Simulation summary

Within r2SCAN meta-GGA, Rb4GaI5 (I4) is found to have a lattice constant a of 11.46 angstrom, a lattice constant c of 7.345 angstrom, a crystallographic density Dx of 3.600 g/cm³, an avg. NN distance rNN of 3.445 angstrom and a shortest interatomic distance of 3.017 angstrom.
The point defect Ge_In (next to 6 Cu and 6 In) in CuIn (C2/m, monoclinic) (1 in 15) was studied in r2SCAN meta-GGA, where its lattice constant a equals 12.70 angstrom, its unit-cell parameter b equals 4.425 angstrom, its lattice constant c equals 7.407 angstrom, its average bond length at the dopant site (12 nearest neighbors) equals 2.884 angstrom and its volume change per atom equals -0.819 %.
Within r2SCAN meta-GGA, the point defect Ge_Si in Heusler Co2FeSi (1 in 8) is found to have a lattice constant a of 5.613 angstrom, an average bond length at the dopant site (8 nearest neighbors) of 2.460 angstrom and a volume change per atom of 0.747 %.
Within r2SCAN meta-GGA, Hf4NiAl (I422) is found to have a lattice constant a of 6.718 angstrom and a lattice constant c of 5.001 angstrom.
Within r2SCAN+rVV10, the point defect Na_Sn (3-fold site) in Sn3O4 (P2_1/c, monoclinic) (1 in 12) is found to have a lattice constant a of 7.846 angstrom, a unit-cell parameter b of 4.841 angstrom, a lattice constant c of 5.825 angstrom, an average bond length at the dopant site (3 nearest neighbors) of 2.204 angstrom and a volume change per atom of -2.380 %.
Within r2SCAN meta-GGA, Be2Zn2STe3 (P-4m2) is found to have a lattice constant a of 4.029 angstrom and a lattice constant c of 11.45 angstrom.
Pt2Ni5Al7 (P2/m, monoclinic) was studied in r2SCAN meta-GGA, where its lattice constant a equals 6.521 angstrom, its unit-cell parameter b equals 2.952 angstrom, its lattice constant c equals 9.183 angstrom, its crystallographic density Dx equals 8.274 g/cm³, its avg. NN distance rNN equals 2.495 angstrom and its lattice parameter β (conventional cell) equals 97.81 °.
In the lab, Al2O3 (C2/m) shows a = 11.854, b = 2.904, c = 5.622 Å (neutron powder diffraction, on the paper's own axes). theta-Al2O3 (C2/m) was studied in r2SCAN meta-GGA, where its lattice constant a equals 11.80 angstrom, its unit-cell parameter b equals 2.908 angstrom and its lattice constant c equals 5.616 angstrom.
Within HSE06 hybrid DFT, the point defect Mg_Hg in cinnabar HgTe (16.7% Mg) is found to have a lattice constant a of 4.620 angstrom, an average bond length at the dopant site (2 nearest neighbors) of 2.822 angstrom and a volume change per atom of -0.404 %.
Within HSE06 hybrid DFT, the point defect Pd_Mg in MgO (Fm-3m, cubic) (1 in 27) is found to have a lattice constant a of 4.217 angstrom, an average bond length at the dopant site (6 nearest neighbors) of 2.199 angstrom and a volume change per atom of 1.101 %.
Within r2SCAN meta-GGA, the point defect Sc_Hf in HfGeO4 (P4/nbm, tetragonal) (1 in 8) is found to have a lattice constant a of 5.113 angstrom, a lattice constant c of 4.689 angstrom, an average bond length at the dopant site (8 nearest neighbors) of 2.232 angstrom and a volume change per atom of 0.259 %.
Within r2SCAN meta-GGA, Co2Pt2NiAl5 (Amm2, orthorhombic) is found to have a lattice constant a of 3.075 angstrom, a unit-cell parameter b of 4.089 angstrom, a lattice constant c of 20.43 angstrom, a crystallographic density Dx of 9.073 g/cm³, an avg. NN distance rNN of 2.488 angstrom and a mean bond length at the Co site for 8-fold coordination of 2.514 angstrom.